Computed values

1. NaLi2H3 [C2/m]: r²SCAN cell volume per atom 10.0 Å3/atom
2. Ag2ZnGeSe4 [I-4]: r²SCAN+rVV10 cell volume per atom 24.4 Å3/atom
3. ZrTe3 [P2_1/m]: r²SCAN+rVV10 cell volume per atom 29.7 Å3/atom [experiment: volume 28.95 Å³/atom (293 K, diffraction)]
4. SnTi [P6_3/mmc], spin-paired calculation: r²SCAN cell volume per atom 22.2 Å3/atom
5. Sc2VO8As [I-4m2]: r²SCAN+rVV10 cell volume per atom 11.5 Å3/atom
6. In5Sb [C2/m]: r²SCAN+rVV10 cell volume per atom 26.4 Å3/atom
7. TaSbO4 [Pna21]: r²SCAN cell volume per atom 13.6 Å3/atom [experiment: TaSbO4 (Pnna): volume 13.37 Å³/atom (diffraction)]
8. RuKAs [P4/nmm]: r²SCAN cell volume per atom 29.8 Å3/atom
9. Ni3Ta2Ge [P6_3/mmc]: r²SCAN cell volume per atom 13.2 Å3/atom
10. Mg2ZnP2 [P3m1]: r²SCAN cell volume per atom 18.3 Å3/atom
11. BiLiO2 [P2/c]: r²SCAN cell volume per atom 14.7 Å3/atom [experiment: BiLiO2 (Ibam): volume 14.51 Å³/atom (diffraction)]
12. BiNiLaH2 [P6_3/mmc]: r²SCAN cell volume per atom 15.4 Å3/atom
13. BaPoF6 [R-3]: r²SCAN cell volume per atom 15.4 Å3/atom
14. Zn2RbAsTe [P3m1]: HSE06 cell volume per atom 28.2 Å3/atom
15. Sr3Hf2C7N14 [C222_1]: r²SCAN cell volume per atom 16.2 Å3/atom
16. Zn2Pt2Ca [I4/mmm]: r²SCAN cell volume per atom 18.6 Å3/atom